First-principles data

Crystal & Symmetry & Functional & Volume [Å³/atom] & experimental value \\
\hline
CsAgF3 & I4/mcm & r2SCAN & 17.5 & volume 17.94 Å³/atom (diffraction) \\